DFT results

The (100) surface of SrPdAl3 (I4mm) (13.0 Å film) was studied in DFT (PBEsol), where its E_vac − EF equals 3.84 eV.
A15 Nb3Sn (Pm-3n) was studied in LAK, where its cell volume per atom equals 19.5 A^3/atom. Experimentally, it has a volume of 18.64 Å³/atom (diffraction).
A (010)-oriented surface of Mo2N3 (Cm) (12.8 Å thick film) was studied in HISS, where its ionisation energy equals 4.37 eV.
Ba2ScTaO6 (P4/mmm) was studied in HSE06 hybrid DFT, where its cell volume per atom equals 13.9 A^3/atom.
Within r2SCAN meta-GGA, the (0001) surface of hexagonal Gd2O3 (P-3m1) (5.8 Å film) (remark: doubtful: it includes the strain energy of another functional's geometry) is found to have an E_surf of 0.88 J/m^2.
Within DFT (PBEsol), a (10-10)-oriented surface of AuCoS2 (R-3m) (4.8 Å thick film) (remark: doubtful) is found to have an E_vac − EF of 5.57 eV.
Mg3Pb4Se7 (C2/m) was studied in HSE12, where its theoretical bandgap equals 1.43 eV.
Aluminum-site germanium (Ge_Al) (site 3 of 4) in CdAl4As4S (R3m) (1-in-16 replacement) was studied in r2SCAN meta-GGA (remark: doubtful: the moment doesn't fit the electron count, so bands are partly filled on this k-mesh), where its theoretical largest Eg near the Fermi energy equals 0.950 eV and its theoretical energy of the lowest unoccupied state relative to the highest occupied state equals 0.000 eV.